Computed values

KHClF (Ima2, orthorhombic) was studied in PBEsol, where its calculated smallest direct gap equals 5.183 eV. Within PW91, alpha-magnesium hydride (P4$_{2}$/mnm, tetragonal) (16 GPa) is found to have a calculated smallest direct gap of 4.950 eV. SrPbZr2O6 (I-42m) (+3% biaxial strain in the (001) plane, other dimensions held) was studied in HSE03, where its calculated smallest direct gap equals 4.274 eV. Within HSE06@PBE, ordered Ge$_{1.5}$Si$_{1.5}$N$_{4}$ (Pm, monoclinic) is found to have a calculated smallest direct gap of 4.665 eV. Within PBEsol+SOC, anatase-type ZrO2 (I41/amd) is found to have a calculated smallest direct gap of 4.066 eV. As measured, ZrO2 (monoclinic, P21/c) has a smallest direct gap of 5.3 eV (electron energy loss spectroscopy). HfWO$_{5}$ (I4mm, tetragonal) was studied in revTPSS, where its calculated smallest direct gap equals 1.600 eV. WO2F2 (Pmc21) was studied in HSE06@PBE, where its calculated smallest direct gap equals 4.685 eV. ordered CuAl$_{0.5}$In$_{0.5}$Te$_{2}$ (I$\bar{4}$, tetragonal) was studied in PBEsol+D3(BJ), where its calculated smallest direct gap equals 0.458 eV. Y2GeSiO7 (Cm) (+1.5% biaxial strain in the (010) plane) was studied in HSE06@PBE, where its calculated smallest direct gap equals 6.087 eV. Ga$_{3}$PAs$_{2}$ (P3m1, trigonal) was studied in GW (G0W0 from LDA), where its calculated smallest direct gap equals 1.239 eV. Al2PSb (R3m) was studied in RPBE, where its calculated smallest direct gap equals 0.353 eV. GaAl$_{2}$P$_{3}$ (Cm, monoclinic) was studied in PBE0@PBE, where its calculated smallest direct gap equals 3.138 eV. cubic GeTe (Fm-3m) was studied in rVV10, where its calculated smallest direct gap equals 0.558 eV. ordered PbMgS$_{1.5}$Se$_{0.5}$ (P3m1, trigonal) was studied in PBEsol, where its calculated smallest direct gap equals 1.808 eV. Within PBE, TiSnGe₂O₈ (Cmmm) is found to have a calculated smallest direct gap of 1.987 eV. Within PW91, TlBiS2 (R-3m) (-3.6% uniaxial strain along [11-20], other dimensions held) (remark: doubtful: the gap is so narrow that the bands may be crossed or inverted) is found to have a calculated smallest direct gap of 0.165 eV. As measured, unstrained TlBiS2 (R-3m) has a band gap of 0.4 eV. Within PBE, PbSrTi$_{2}$O$_{6}$ (Fm$\bar{3}$m, cubic) (with the lattice vectors of BaSrTi$_{2}$O$_{6}$) is found to have a calculated smallest direct gap of 1.858 eV. A free-standing 2D crystal of AlBP$_{2}$ was studied in HSE06@PBE, where its calculated smallest direct gap equals 2.479 eV. Within PBEsol, B2NP (P3m1) (+1% uniaxial strain along [1-100]) (remark: doubtful: the gap is so narrow that the bands may be crossed or inverted) is found to have a calculated smallest direct gap of 0.806 eV. ordered SrHf$_{0.5}$Zr$_{0.5}$O$_{3}$ (P4/mmm, tetragonal) was studied in HSE06@PBE, where its calculated smallest direct gap equals 5.454 eV. Within r2SCAN, LuAgSSe (I4$_{1}$md, tetragonal) is found to have a calculated smallest direct gap of 2.253 eV. Cd$_{2}$HgS$_{2}$Se (P3m1, trigonal) (0.5 GPa) was studied in HSE06@PBE, where its calculated smallest direct gap equals 0.960 eV. Within HSEsol, Cd2SeTe (R3m) (on the lattice of Hg2SeTe) is found to have a calculated smallest direct gap of 0.816 eV. Within HSE06, 3C-SiC (F-43m) (+2% biaxial strain in the (111) plane, other dimensions held) is found to have a calculated smallest direct gap of 5.647 eV. Experimentally, unstrained SiC (cubic, F-43m) has a smallest direct gap of 6.0 eV (300 K). Within HSE06@PBE, a free-standing 2D crystal of ordered W$_{0.5}$Mo$_{0.5}$S$_{2}$ (in-plane uniaxial ε = +1.5%, ⊥ shortest lattice translation, other dimensions kept constant) is found to have a calculated smallest direct gap of 2.322 eV. Within HSE06, Al3Ta3N8 (Pm) (on the lattice of Al3V3N8) is found to have a calculated smallest direct gap of 2.866 eV. Within PW91, yttrium orthoaluminate (YAlO$_{3}$) (R$\bar{3}$c, rhombohedral) is found to have a calculated smallest direct gap of 5.176 eV. Within PBEsol, ordered Ga$_{0.6}$Al$_{0.4}$As$_{0.2}$Sb$_{0.8}$ (Cm, monoclinic) ((001) plane strained biaxially by -3%) is found to have a calculated smallest direct gap of 0.491 eV. ordered RuGe$_{0.25}$Si$_{0.75}$ (R3, rhombohedral) (with the lattice vectors of Co$_{4}$GeSi$_{3}$) was studied in PBEsol (remark: doubtful: the gap is so narrow that the bands may be crossed or inverted), where its calculated smallest direct gap equals 0.251 eV. zinc-blende ZnS (F-43m) (+1.5% biaxial strain in the (110) plane, other dimensions held) was studied in HSE06@PBE, where its calculated smallest direct gap equals 3.184 eV. Experimentally, unstrained ZnS (zincblende, F-43m) has a band gap of 3.7 eV (300 K). ordered Sc$_{0.5}$In$_{0.5}$N (P3m1, trigonal) ((0001) plane strained biaxially by -1%) was studied in GW (G0W0 from PBE), where its calculated smallest direct gap equals 2.152 eV. ordered Mg$_{0.5}$Zn$_{0.5}$O (Cmmm, orthorhombic) ((001) plane strained biaxially by -1.6%) was studied in HSE06@PBE, where its calculated smallest direct gap equals 3.653 eV. When Mg0.5Zn0.5O (alloy, P63mc) is measured, the band gap is 4.5 eV (film).